Calculated properties

RuPd3Co2Si3 (Amm2) by PET-OMat-S (machine-learned potential) -> cell volume per atom 13.2 Å³ per atom
rhombohedral NaF2H (R-3m) by r2SCAN+rVV10 -> formation energy from the elements -2.43 eV per atom [measured: formation enthalpy = -920.5 kJ/mol, or -2.385 eV/atom (298.15 K, evaluated thermochemical table)]
BN (F-43m), -1% biaxial strain in the (111) plane by PBEsol -> cell parameter a 3.586 Å, ρ_calc 3.576 g/cm3, average nearest-neighbor distance ⟨d_NN⟩ 1.549 Å, shortest N–neighbor distance in the first coordination shell 1.549 Å, distance from nitrogen to the furthest atom in its first coordination sphere 1.563 Å, (111) out-of-plane strain 0.165 % [measured: unstrained BN (cubic, F-43m): density = 3.47 g/cm³ (298 K); unstrained BN (zincblende, F-43m): a = 3.62 Å (298 K)]
tetragonal Co2PtPd (P4/mmm), uniaxially strained by -0.5% along [001] by PBEsol -> cell parameter a 2.649 Å, c-axis length 14.56 Å, ρ_calc 13.63 g/cm3, average nearest-neighbor distance ⟨d_NN⟩ 2.608 Å, shortest Co–neighbor distance in the first coordination shell 2.604 Å, distance from cobalt to the furthest atom in its first coordination sphere 2.649 Å
rhombohedral Ga4Te2SeS (R3m) by HSE06+D3(BJ) (remark: without LO-TO splitting) -> highest Γ-point phonon frequency 315 cm-1
AgCu2I4 (P-42m) by GFN1-xTB (tight binding) -> electronic density of states near the Fermi level (within about 0.2 eV) 1.190 states/eV per atom, isotropic shear modulus μ (Hill approximation) 8.68 GPa, polycrystalline Young's modulus (Hill) 22.90 GPa, C11 30.99 GPa, C12 18.97 GPa, C13 16.49 GPa
tetragonal SrCaPt4Sb4 (P4mm), under biaxial strain of +4.5% in the (001) plane by WC (remark: doubtful) -> electronic density of states near the Fermi level (within about 0.2 eV) 0.521 states/eV per atom
tetragonal UBiTe (P4/nmm), under biaxial strain of +3% in the (001) plane by PBEsol -> cell volume per atom 29.3 Å³ per atom
orthorhombic AlSF (Amm2) by rev-vdW-DF2 -> calculated energy band gap 2.49 eV
CaNb2O6 (P4/mmm) by PBEsol (remark: doubtful) -> m_h* (harmonic average over directions) 1.448 m_0
LaTaN2O (Fmmm), -1.5% biaxial strain in the (001) plane by HSE06 -> cell parameter a 7.768 Å, unit-cell edge length b 7.882 Å, c-axis length 8.316 Å, ρ_calc 9.493 g/cm3, average nearest-neighbor distance ⟨d_NN⟩ 2.127 Å, shortest Ta–neighbor distance in the first coordination shell 2.009 Å
monoclinic Cu4Ni2SiGeO10 (Cm), +2.25% [001] uniaxial strain, lateral dimensions fixed by HSE06 -> largest single-site spin moment (m_max) 1.739 Bohr magnetons
orthorhombic Fe2Mn3Pt2Ni (Pmm2), under biaxial strain of -1.5% in the (001) plane by PBEsol+DMFT -> maximum dynamically screened moment of a d shell in the paramagnetic state 3.218 Bohr magnetons, maximum short-time (τ = 0) d-shell moment 3.464 Bohr magnetons
cubic SiCl4 (I-43m) by r2SCAN+D4 -> electron effective mass m* 0.78 m_0
cubic Pd7Au (Fm-3m) by PBEsol -> cell volume per atom 14.8 Å³ per atom
monoclinic C8H6N2S6 (P21/c), at 1 gigapascals by rVV10 -> min. optical phonon freq. at Γ (imag. as negative) 30.33 cm-1